## zinc gallate spinel
PBE+D3 results
polycrystalline shear modulus G: 78.9 GPa
effective isotropic Young modulus Y: 206 GPa
aggregate Poisson's ratio: 0.306
stiffness matrix element C11: 243 GPa
stiffness matrix element C12: 144 GPa
stiffness matrix element C13: 144 GPa
expt.: Young's modulus = 227 GPa (polycrystal)

## gray As in R-3m
PBE0 results
remark: it relaxed far from the starting structure
calculated minimum direct band gap: 2.90 eV
expt.: As (Cmce): band gap = 0.29 eV (quoted from a scanning tunnelling study)

## Cs2HgSn3S8 in P2_12_12_1, orthorhombic
vdW-DF3-opt2 results
lattice constant a: 7.670 Å
b: 12.097 Å
lattice constant c: 18.032 Å
expt.: a = 7.667, b = 12.341, c = 17.901 Å (293 K, diffraction, on the paper's own axes)

## karelianite (vanadium sesquioxide)
r²SCANh results
atomic volume: 10.0 Å^3/atom
expt.: volume = 9.88 Å³/atom (diffraction)

## sodium sulfite in P-3, trigonal
BEEF-vdW results
lattice constant a: 5.545 Å
lattice constant c: 6.224 Å
expt.: a = 5.451, c = 6.152 Å (hexagonal)

## B2 LuIr
PBE0 results
μ_spin(Ir): 0.00 μ_B

## cubic niobium-tin
optB86b-vdW results
longitudinal sound speed cl: 4.93 km s⁻¹
transverse sound velocity: 1.94 km s⁻¹
Debye temperature θD: 247 K
expt.: Debye temperature = 228 K (calorimetric)

## B2 NiGa
BEEF-vdW results
atomic volume: 12.7 Å^3/atom
expt.: volume = 12.02 Å³/atom (diffraction)

## KSb5S8 in Pc
HSEsol results
calculated band gap: 2.14 eV
expt.: optical gap = 1.82 eV (crystalline)

## pyrochlore Y2Ti2O7 in Fd-3m
PET-OMat, harmonic, on a structure that the potential relaxed and DFT didn't results
remark: without LO-TO splitting
highest optical phonon frequency at Γ: 751 1/cm

## Sc2Al in P6_3/mmc, hexagonal
DFT-LDA results
magnetization M: 0.00 μB/atom

## spinel cadmium ferrite in Fd-3m, cubic
optB86b-vdW results
atomic volume: 11.8 Å^3/atom